Compound & Symmetry & System & Method & Volume [Å³ per atom] & measured \\
\hline
CdHg3Tl4Cl4 & I-42m & - & r²SCAN & 30 & - \\
tetragonal MgCd$_2$S$_2$Se & I$\bar{4}$m2 & under biaxial strain of +1.6% in the (001) plane & PET-MAD-S 1.6 (machine-learned potential) & 26 & - \\
beta-Ga2O3 & C2/m & +1.5% biaxial strain in the (010) plane & PBEsol & 11 & unstrained Ga2O3 (C2/m): volume = 10.44 Å³/atom (273 K, diffraction) \\
hexagonal CsCaScF$_6$ & P$\bar{6}$ & - & HSE06 & 14 & - \\
monoclinic Ga$_3$AlN$_2$Sb$_2$ & Cm & - & HSE06 & 20 & - \\
Cs2La2ZnCdSe6 & Amm2 & - & PET-OMat-S+D3(BJ) (machine-learned potential) & 33 & - \\
tetragonal CuAlTe$_2$ & I$\bar{4}$2d & P = 1.5 GPa & PBEsol & 26 & - \\
tetragonal Zr$_3$Si & I4/mmm & - & r²SCAN & 20 & - \\
tetragonal Ir$_5$Pt & P4/mmm & - & r²SCAN & 14 & - \\
orthorhombic Sc$_3$Hf$_2$AlRh$_6$ & Immm & under biaxial strain of -2.4% in the (010) plane & r2SCAN+SOC & 16 & - \\
rhombohedral K$_2$H$_6$GeO$_6$ & R$\bar{3}$ & - & r²SCAN & 10 & - \\
rhombohedral Ga$_6$AlP$_5$As$_2$ & R3m & - & PBEsol & 21 & - \\